When HfSeTe (P-3m1) is calculated with RPBE (remark: doubtful: it includes the strain energy of another functional's geometry), the E_form is -0.9 eV per atom.
When CuRh2O4 (Fd-3m) (+1% biaxial strain parallel to (001)) is calculated with DFT (PBEsol), the largest atomic spin magnetic moment is 0.211 Bohr magnetons, the E(ε) − E(0) is 0.331 meV atom⁻¹ and the avg. in-plane stress (+ = tension) is 0.666 GPa. When unstrained CuRh2O4 (tetragonally distorted spinel, I41/amd) is measured, the ordered moment is 0.56 μB (powder, for Cu, 4 K, neutron scattering).
We ran PET-OMat-S (machine-learned potential) on Ti3V3GeSi2 (P-62m) and found that its lowest optical phonon frequency at Γ (imaginary shown as negative) is 142.4 cm⁻¹.
We ran CHGNet 0.3.0 (machine-learned potential) on CoAgAl (Pm) (under 2.5 GPa) and found that its mean atomic volume is 14 A^3/atom.
We ran DFT (PBE) on TiGeO4 (P-4m2) and found that its unit-cell parameter a is 3.318 angstrom, its density is 4.973 g/cc and its mean nearest-neighbor separation is 1.860 angstrom.
When ordered Hf0.5Zr0.5 (P-6m2) is calculated with rSCAN, the electronic density of states near the Fermi level (within about 0.2 eV) is 0.759 states/eV per atom and the Fermi-surface average of vF is 3.866 10⁵ m/s.
When ordered Si0.5Ge0.5 (P3m1) (+3.6% uniaxial deformation along [11-20], cell otherwise fixed) is calculated with DFT (PBEsol), the mean nearest-neighbor separation is 2.400 angstrom, the minimum distance from Ge to its nearest neighbors is 2.416 angstrom and the first-shell Ge bond distance (max.) is 2.487 angstrom.
When ordered Ta1.6Nb0.4Ge (C2/m) is calculated with SevenNet-0 (machine-learned potential), the E_form is -0.1 eV per atom.
We ran DFT (PBEsol) on Rh5B4 (P63/mmc) (uniaxial strain ε = +2% along [11-20]) and found that its unit-cell parameter a is 3.324 angstrom, its unit-cell parameter c is 19.82 angstrom, its density is 9.661 g/cc, its mean nearest-neighbor separation is 2.108 angstrom, its minimum distance from Rh to its nearest neighbors is 2.063 angstrom and its first-shell Rh bond distance (max.) is 2.301 angstrom. Experiment gives unstrained Rh5B4 (hexagonal, P63/mmc) a = 3.306, c = 20.394 Å and a density of 9.6 g/cm³ (theoretical density).
We ran PBE+D3(BJ) on ordered W0.5Mo0.5S2 (R3m) (+2.25% biaxial strain parallel to (0001)) and found that its harmonic average of the effective mass of holes over crystal directions is 0.573 m₀, its E(ε) − E(0) is 14.88 meV atom⁻¹ and its avg. in-plane stress (+ = tension) is 6.099 GPa.
When ordered In0.5Al0.5N (P3m1) is calculated with DFT (PBE), the me* is 0.14 m₀.
We ran GW (G0W0 from LDA) on CsNaSe (F-43m) and found that its computed electronic band gap is 2.6 eV.
When Tl3PBr6 (Fm-3m) (under 0.5 GPa) is calculated with DFT-LDA, the mean atomic volume is 31 A^3/atom.
When ordered Mg0.5Zn0.5O (P3m1) (-1% biaxial strain parallel to (0001)) is calculated with PET-OMat-S (machine-learned potential), the E(ε) − E(0) is 1.487 meV atom⁻¹ and the avg. in-plane stress (+ = tension) is -1.983 GPa.
When a sheet of WMo2S6 is calculated with DFT (PBEsol), the unit-cell parameter a is 5.441 angstrom, the mean nearest-neighbor separation is 2.393 angstrom and the vertical distance between the top and bottom atoms is 3.122 angstrom.
When AgCu4In (P-6m2) is calculated with TPSS, the electronic density of states near the Fermi level (within about 0.2 eV) is 0.314 states/eV per atom.
When SnGe3SeTe3 (Cm) (+2% biaxial strain in the (001) plane, other dimensions held) is calculated with SevenNet-0 (machine-learned potential), the E(ε) − E(0) is 5.508 meV atom⁻¹ and the avg. in-plane stress (+ = tension) is 1.496 GPa.
When P2TeO8 (Pnnm) is calculated with PET-OMat-S (machine-learned potential) (remark: without LO-TO splitting), the highest optical phonon frequency at Γ is 1290 cm⁻¹.
When PtPdSi2 (Pmn21) is calculated with MACE-MPA-0 (machine-learned potential), the lowest optical phonon frequency at Γ (imaginary shown as negative) is 47.49 cm⁻¹.
When α-tin (Fd-3m) is calculated with DFT (PBEsol) (remark: doubtful), the electronic density of states near the Fermi level (within about 0.2 eV) is 0.093 states/eV per atom.
We ran PBE+D3(BJ) on bismuth triiodide (P-3) (+2.4% biaxial strain parallel to (0001)) and found that its strain perpendicular to the (0001) plane is -0.896 %.
When GeSi5 (P3m1) is calculated with DFT (PBE), the mean atomic volume is 21 A^3/atom.
We ran DFT-LDA on IrNiGeSi (Pmn21) and found that its electronic density of states near the Fermi level (within about 0.2 eV) is 0.191 states/eV per atom.
When SnGe2O6 (C2) (+2.4% biaxial strain parallel to (001)) is calculated with PET-OMat-S (machine-learned potential), the E(ε) − E(0) is 2.821 meV atom⁻¹ and the avg. in-plane stress (+ = tension) is 1.147 GPa.
When CaPd2P2 (I4/mmm) (+1% biaxial strain parallel to (001)) is calculated with DFT (PBEsol), the computed electronic band gap is 0.0 eV. Experimentally, unstrained CaPd2P2 (ThCr2Si2 type, I4/mmm) has a band gap of 0 eV (a metal, no gap).
We ran DFT-LDA on molybdenum trioxide-II (P21/m) (uniaxial strain ε = +0.5% along [010]) and found that its E(ε) − E(0) is 0.252 meV atom⁻¹ and its applied uniaxial stress (σ > 0 for tension) is 1.371 GPa.
When TiNiSi (F-43m) (-2.4% biaxial strain in the (110) plane) is calculated with DFT (PBE), the lowest optical phonon frequency at Γ (imaginary shown as negative) is 297.3 cm⁻¹.
When HfWO4 (Pc) is calculated with MACE-MPA-0 (machine-learned potential) (remark: without LO-TO splitting), the highest optical phonon frequency at Γ is 622 cm⁻¹.
We ran DFT (PBEsol) on IrNi7Si8 (Cm) and found that its E_form is -0.6 eV per atom.
When WTeO6 (P4/mmm) is calculated with DFT (PBE), the density is 6.038 g/cc, the mean nearest-neighbor separation is 1.911 angstrom, the unit-cell parameter a is 3.828 angstrom and the average Te-site bond length (6 nearest neighbors) is 1.915 angstrom.
We ran PBE+D3(BJ) on MgCdPI (P3m1) (+1% biaxial (0001) strain at constant perpendicular cell length) and found that its E(ε) − E(0) is 1.942 meV atom⁻¹ and its avg. in-plane stress (+ = tension) is 0.993 GPa.
When LiH2OCl (Cmcm) (+0.75% biaxial strain parallel to (100)) is calculated with PBE+D3, the me* is 0.48 m₀.